{"compound": "Ni2Mo3O8", "space_group": "P63mc", "method": "PBEsol+SOC", "maximum local spin moment [μ_B]": 1.496, "maximum on-site orbital magnetic moment (absolute value) [μ_B]": 0.199, "experimental value": "ordered moment = 1.1 μB (hexagonal, polar honeycomb M2Mo3O8 type, single crystal, for Ni, 2 K, single-crystal neutron diffraction)"}
{"compound": "MoGaO4", "space_group": "I41md", "system": "(110) surface, 6.9 Å film", "method": "PET-OMat-S (machine-learned potential)", "surface energy γ [J m-2]": 1.0}
{"compound": "HfMnInS3", "space_group": "Cmcm, no. 63", "system": "neutral In vacancy defect, 36-atom cell", "method": "r2SCAN meta-GGA", "remark": "not the ground state", "DOS within ~0.4 eV of E_F [states/eV per atom]": 0.236, "degree of spin polarisation around E_F [%]": -92.32, "total magnetic moment per cell [μ_B]": 25, "maximum local spin moment [μ_B]": 3.943}
{"compound": "SnTeO5", "space_group": "C2/c", "method": "HSE06 hybrid DFT", "remark": "doubtful: two programs disagree under PBEsol", "average nearest-neighbor distance around Te (CN = 4) [Å]": 1.808}
{"compound": "pseudo-scheelite CsO4I(001)", "system": "7.2 Å film", "method": "WC", "ionization potential [eV]": 7.0}
{"compound": "Lu3Sc3In2O", "space_group": "Fmm2, no. 42", "method": "r2SCAN meta-GGA", "density [g/cm3]": 7.719, "avg. NN distance r_NN [Å]": 2.491, "a [Å]": 9.174, "cell length b [Å]": 9.231, "c-axis lattice parameter [Å]": 9.200, "mean shortest distance from Sc to any other atom [Å]": 2.224}
{"compound": "TaNbWMo3", "space_group": "P21/m, no. 11", "method": "GGA-PBEsol", "DOS within ~0.4 eV of E_F [states/eV per atom]": 0.518, "G_VRH [GPa]": 112.0, "VRH-averaged elastic modulus E [GPa]": 293.6, "Hill-averaged Poisson ratio": 0.310, "polycrystalline longitudinal sound velocity [km/s]": 5.630, "v_t (polycrystal) [km/s]": 2.952}
{"compound": "BiSBr (bismuth sulfide bromide)", "space_group": "P21/m, no. 11", "system": "neutral S vacancy defect, 24-atom cell, from the pure elements", "method": "r2SCAN+D4", "formation energy E_f [eV]": 1.7}
{"compound": "Rb3IrO4", "space_group": "I4/mmm, no. 139", "system": "substitutional Cl impurity at the O site, 25% Cl", "method": "r2SCAN meta-GGA", "remark": "doubtful", "c-axis lattice parameter [Å]": 8.381}
{"compound": "MgV4O10", "space_group": "Amm2", "system": "Cr substituting for V (8-fold site), 25% Cr", "method": "HISS", "total magnetic moment per cell [μ_B]": 3, "maximum local spin moment [μ_B]": 1.003}
{"compound": "ZrTi4Ir", "space_group": "C2/m, no. 12", "system": "substitutional Hf impurity at the Ti site (13-fold site), 1 in 24", "method": "GGA-PBEsol", "DOS within ~0.4 eV of E_F [states/eV per atom]": 1.216}
{"compound": "Sn3GeSi2N8", "space_group": "R3m", "system": "neutral Si-on-N antisite (next to 1 Ge), 28-atom cell, from the pure elements", "method": "PET-OMat-S+D3(BJ) (machine-learned potential)", "formation energy E_f [eV]": 6.5}
{"compound": "ScPdNi2", "space_group": "P4/mmm, no. 123", "system": "substitutional Ag impurity at the Pd site, 1 in 8", "method": "EV93", "remark": "doubtful", "total magnetic moment per cell [μ_B]": 3.088}
{"compound": "H4NI", "space_group": "P4/nmm", "system": "neutral I vacancy, 48-atom cell", "method": "vdW-DF2", "total magnetic moment per cell [μ_B]": 0.914, "maximum local spin moment [μ_B]": 0.023}
{"compound": "W2SeTe3", "system": "neutral Te-on-Se antisite in a sheet, 36-atom cell, from the pure elements", "method": "HSE06 hybrid DFT", "remark": "doubtful: it includes the strain energy of another functional's geometry", "formation energy E_f [eV]": 0.6}
{"compound": "Bi2O2Se (bismuth oxyselenide)", "space_group": "C2/c, no. 15", "system": "(100)-oriented surface, 8.3 Å film", "method": "r2SCAN meta-GGA", "EA [eV]": 2.6}
{"compound": "Ag2HgI4", "space_group": "I-42m", "system": "(101) surface, 17.0 Å film", "method": "r2SCAN meta-GGA", "surface energy γ [J m-2]": 0.1}
{"compound": "PdAuIn2(110)", "space_group": "Fm-3m, no. 225", "system": "11.7 Å film", "method": "GGA-PBEsol", "remark": "doubtful", "DOS within ~0.2 eV of E_F [states/eV per atom]": 0.313}
{"compound": "La2IrPt3Si4", "space_group": "P-4m2, no. 115", "system": "substitutional Pd impurity at the Pt site (4-fold site), 1 in 12", "method": "r2SCAN+rVV10", "DOS within ~0.4 eV of E_F [states/eV per atom]": 0.453}
{"compound": "C15 TiCr2", "method": "r2SCAN meta-GGA", "a [Å]": 6.809, "experimental value": "a = 6.993 Å (C15)"}
{"compound": "Zr2HfSiO8", "space_group": "I-4", "method": "MACE-MPA-0 (machine-learned potential)", "volume [A^3/atom]": 11}
{"compound": "Cs3KAg2Sb2", "space_group": "Pm", "system": "neutral K-on-Cs antisite (site 3 of 3), 32-atom cell", "method": "HSE06 hybrid DFT", "computed widest band gap in the vicinity of the Fermi level [eV]": 1.560, "computed energy gap between occupied and unoccupied states [eV]": 1.560}
{"compound": "La2TiIr4P3", "space_group": "P-4m2", "system": "neutral Ar interstitial, 30-atom cell", "method": "SG4", "DOS within ~0.4 eV of E_F [states/eV per atom]": 0.558}
{"compound": "Au (gold)", "space_group": "R-3m, no. 166", "system": "(0001)-oriented surface, 21.4 Å film", "method": "GGA-PBEsol", "DOS within ~0.2 eV of E_F [states/eV per atom]": 0.307}